NbAu2 in No. 191 / r2SCAN+rVV10 / cell parameter a: 4.642 angstrom / c: 2.733 angstrom [lab value: a = 4.63, c = 2.73 Å (diffraction)]
claudetite (As2O3) in No. 14 / RPBE (remark: it relaxed far from the starting structure) / cell parameter a: 4.823 angstrom / lattice parameter b: 16.298 angstrom / c: 7.586 angstrom / unit-cell angle β: 126.84 deg [lab value: a = 4.546, b = 13.001 Å (X-ray diffraction, on the paper's own axes)]
Fe3Al2Si4 in No. 63 / PBE0 / cell parameter a: 3.596 angstrom / lattice parameter b: 12.165 angstrom / c: 9.977 angstrom [lab value: a = 3.669, b = 12.385, c = 10.147 Å (293 K, diffraction, on the paper's own axes)]
cubic Laves phase ZrCo2 / LDA / cell parameter a: 6.738 angstrom [lab value: a = 6.951 Å (MgCu2 type (C15))]
cubic RbBH4 in No. 216 / r2SCANh / cell parameter a: 6.931 angstrom
MoBr3 in Pmmn / PBE / cell parameter a: 6.127 angstrom / lattice parameter b: 12.981 angstrom / c: 7.535 angstrom [lab value: a = 6.077, b = 11.442, c = 6.605 Å (X-ray diffraction, on the paper's own axes)]
orthorhombic YFeO3 / r2SCAN+D3 / cell parameter a: 5.590 angstrom / lattice parameter b: 7.577 angstrom / c: 5.254 angstrom [lab value: a = 5.603, b = 7.641, c = 5.296 Å (powder XRD, on the paper's own axes)]
BaGd2CuO5 in No. 62 / r2SCAN+D4 / cell parameter a: 12.253 angstrom / lattice parameter b: 5.709 angstrom / c: 7.213 angstrom [lab value: a = 12.321, b = 5.724, c = 7.226 Å (diffraction, on the paper's own axes)]
GaP / PBE0 / cell parameter a: 5.462 angstrom [lab value: a = 5.451 Å (cubic, 300 K)]
Yb2Ni12P7 in No. 174 / PBE0 / cell parameter a: 8.990 angstrom / c: 3.614 angstrom [lab value: a = 9.051, c = 3.658 Å (diffraction)]
Ca2MgSi2O7 in No. 113 / HSE06 / cell parameter a: 7.834 angstrom / c: 5.006 angstrom [lab value: a = 7.843, c = 5.01 Å (melilite, 298 K, X-ray diffraction)]
cubic ZrO2 in Fm-3m / HSE06 / cell parameter a: 5.070 angstrom [lab value: a = 5.08 Å (fluorite)]
cadmium thiogallate (CdGa2S4) / PBE / cell parameter a: 5.640 angstrom / c: 10.375 angstrom [lab value: a = 5.577, c = 10.08 Å (defect chalcopyrite, 298 K)]
BiTeCl in No. 186 / HSE06 / cell parameter a: 4.276 angstrom / c: 13.685 angstrom [lab value: a = 4.241 Å]
Li2In2SiS6 in No. 9 / r2SCAN+D3 / cell parameter a: 12.080 angstrom / lattice parameter b: 6.977 angstrom / c: 12.060 angstrom / unit-cell angle β: 110.28 deg [lab value: a = 12.074, b = 7.022, c = 12.08 Å (single crystal, 296 K, single-crystal diffraction, on the paper's own axes)]
Bi2I4O13 in No. 19 / r2SCAN+rVV10 / cell parameter a: 5.649 angstrom / lattice parameter b: 12.315 angstrom / c: 16.805 angstrom [lab value: a = 5.683, b = 12.394, c = 16.849 Å (163 K, diffraction, on the paper's own axes)]
LiZnP in No. 216 / HSE06 / cell parameter a: 5.730 angstrom [lab value: a = 5.751 Å (powder, X-ray diffraction)]
EuRu4Sb12 in No. 204 / PBEsol / cell parameter a: 9.270 angstrom [lab value: a = 9.282 Å (X-ray diffraction)]
full-Heusler Mn2VAl / optB86b-vdW / cell parameter a: 5.772 angstrom [lab value: a = 5.897 Å]
Sn2P2Se6 in No. 14 / r2SCAN+D4 / cell parameter a: 6.887 angstrom / lattice parameter b: 7.743 angstrom / c: 11.995 angstrom / unit-cell angle β: 124.33 deg [lab value: a = 6.81, b = 7.679, c = 11.706 Å (diffraction structure determination, on the paper's own axes)]
LiFePO4 in Pnma / LAK / cell parameter a: 10.420 angstrom / lattice parameter b: 6.018 angstrom / c: 4.689 angstrom [lab value: a = 10.336, b = 6.006, c = 4.693 Å (293 K, diffraction, on the paper's own axes)]
cubic HgF2 / r2SCAN+rVV10 / cell parameter a: 5.521 angstrom [lab value: a = 5.55 Å (fluorite type (C1))]
CeMoO4Cl in Pc / optB88-vdW / cell parameter a: 9.618 angstrom / lattice parameter b: 5.863 angstrom / c: 7.743 angstrom / unit-cell angle β: 90.06 deg
CsCl-type RuGa / vdW-DF3-opt2 / cell parameter a: 3.011 angstrom [lab value: a = 3.01 Å (diffraction)]